rock-salt PbSe, under biaxial strain of -1.6% in the (001) plane by PET-MAD-S 1.6 (machine-learned potential) (remark: without LO-TO splitting) => highest Γ-point phonon frequency 66 cm⁻¹ [observed: unstrained PbSe (Fm-3m): zone-centre TO phonon 44 cm⁻¹ (300 K)]
NaH (Fm-3m) by DFT (PBE) (remark: without LO-TO splitting) => highest Γ-point phonon frequency 505 cm⁻¹ [observed: highest zone-centre phonon 500.3 cm⁻¹ (powder, zone-centre TO phonon)]
potassium magnesium hydride (KMgH₃) (No. 221) by SCAN (remark: without LO-TO splitting) => highest Γ-point phonon frequency 1173 cm⁻¹
WNb intermetallic (No. 221) by DFT (PBEsol) (remark: without LO-TO splitting) => highest Γ-point phonon frequency 235 cm⁻¹
scandium gallium nitride (Sc₂GaN₃) (No. 139) by PET-OMAD-S (machine-learned potential) (remark: without LO-TO splitting) => highest Γ-point phonon frequency 666 cm⁻¹
rock-salt CaO (Fm-3m) by DFT (PBEsol) (remark: without LO-TO splitting) => highest Γ-point phonon frequency 276 cm⁻¹ [observed: highest zone-centre phonon 311 cm⁻¹]
AlB₂N₂P (No. 119) by DFT (PBEsol) (remark: without LO-TO splitting) => highest Γ-point phonon frequency 938 cm⁻¹
β-Sn (No. 141), under biaxial strain of +1.5% in the (001) plane by SevenNet-0 (machine-learned potential) (remark: without LO-TO splitting) => highest Γ-point phonon frequency 77 cm⁻¹ [observed: unstrained Sn (beta-Sn, body-centred tetragonal, I41/amd): highest zone-centre phonon 125.1 cm⁻¹ (300 K, Raman scattering)]
hafnium ruthenium titanium nitride (HfRuTi₂N₄) (No. 99) by SevenNet-0 (machine-learned potential) (remark: doubtful: it relaxed to a cell whose proportions differ from the given one's by over 8%; without LO-TO splitting) => highest Γ-point phonon frequency 711 cm⁻¹
fluorite-type PtAl2 (Fm-3m) by DFT (PBEsol) (remark: without LO-TO splitting) => highest Γ-point phonon frequency 299 cm⁻¹
TiTaAl₂ intermetallic (No. 47) by DFT (r2SCAN) (remark: without LO-TO splitting) => highest Γ-point phonon frequency 319 cm⁻¹
MgCd2Te3 (P3m1) by DFT (PBEsol) (remark: without LO-TO splitting) => highest Γ-point phonon frequency 256 cm⁻¹
fluorite-type LaH2 (Fm-3m), +1% biaxial strain in the (001) plane by DFT (PBEsol) (remark: without LO-TO splitting) => highest Γ-point phonon frequency 956 cm⁻¹
AgAl intermetallic (No. 164) by DFT (PBEsol) (remark: without LO-TO splitting) => highest Γ-point phonon frequency 318 cm⁻¹
TiTa₂Ru₃ intermetallic (No. 123) by PET-OMAD-S (machine-learned potential) (remark: without LO-TO splitting) => highest Γ-point phonon frequency 277 cm⁻¹
ZrO2 (P42/nmc) by DFT (PBEsol) (remark: without LO-TO splitting) => highest Γ-point phonon frequency 641 cm⁻¹ [observed: highest zone-centre phonon 648 cm⁻¹ (tetragonal, powder, Raman spectroscopy)]
hafnium titanium nitride (Hf₂TiN₃) (No. 139) by PET-OMAD-S (machine-learned potential) (remark: without LO-TO splitting) => highest Γ-point phonon frequency 636 cm⁻¹
zinc telluride (ZnTe) by DFT (PBEsol) (remark: without LO-TO splitting) => highest Γ-point phonon frequency 182 cm⁻¹ [observed: highest zone-centre phonon 177 cm⁻¹ (zinc blende, single crystal, 300 K, off-resonance Raman)]
antifluorite Na₂Se (No. 225) by DFT (PBEsol) (remark: without LO-TO splitting) => highest Γ-point phonon frequency 176 cm⁻¹
zirconium platinum germanide (ZrPtGe) (No. 216) by DFT (LDA) (remark: without LO-TO splitting) => highest Γ-point phonon frequency 216 cm⁻¹
B2 PdCu (Pm-3m), +1.2% biaxial strain in the (001) plane by MEAM (force field) (remark: without LO-TO splitting) => highest Γ-point phonon frequency 177 cm⁻¹
NiAs-type PtSn (No. 194), at p = 2 GPa by optB88-vdW (remark: without LO-TO splitting) => highest Γ-point phonon frequency 175 cm⁻¹
BN (No. 216), -3% strain applied along the [110] axis by DFT (PBEsol) (remark: without LO-TO splitting) => highest Γ-point phonon frequency 1117 cm⁻¹ [observed: unstrained BN (zinc blende, F-43m): highest zone-centre phonon 1055 cm⁻¹ (UV Raman)]
SiGe (No. 187) by DFT (PBEsol) (remark: without LO-TO splitting) => highest Γ-point phonon frequency 462 cm⁻¹ [observed: Si0.5Ge0.5 (diamond-type random alloy, Fd-3m): highest zone-centre phonon 490 cm⁻¹ (film, 300 K, Raman scattering)]
B2 RuGa, under biaxial strain of +1% in the (110) plane by DFT (PBEsol) (remark: without LO-TO splitting) => highest Γ-point phonon frequency 227 cm⁻¹
LaCuS2 (R-3m) by DFT (PBEsol) (remark: without LO-TO splitting) => highest Γ-point phonon frequency 423 cm⁻¹
cubic BAs by PET-OMAD-S (machine-learned potential) (remark: without LO-TO splitting) => highest Γ-point phonon frequency 688 cm⁻¹ [observed: highest zone-centre phonon 698 cm⁻¹ (zinc blende, single crystal, 294 K, Raman spectroscopy)]
delafossite CuAlO₂ (No. 166), ε_biax = +1% in the (0001) plane, all other strains zero by PET-OMAD-S (machine-learned potential) (remark: without LO-TO splitting) => highest Γ-point phonon frequency 734 cm⁻¹ [observed: unstrained CuAlO2 (delafossite 3R, R-3m): highest zone-centre phonon 773 cm⁻¹ (powder, 300 K, Raman spectroscopy)]
B₂AsSb (No. 115) by DFT (PBEsol) (remark: without LO-TO splitting) => highest Γ-point phonon frequency 673 cm⁻¹
MoSiAs (P4/nmm) by PET-MAD-S 1.6 (machine-learned potential) (remark: without LO-TO splitting) => highest Γ-point phonon frequency 485 cm⁻¹
YTiGa intermetallic (No. 129) by DFT (PBEsol) (remark: without LO-TO splitting) => highest Γ-point phonon frequency 252 cm⁻¹
yttrium carbide (Y₂C) (No. 166) by PET-OMat-S (machine-learned potential) (remark: without LO-TO splitting) => highest Γ-point phonon frequency 374 cm⁻¹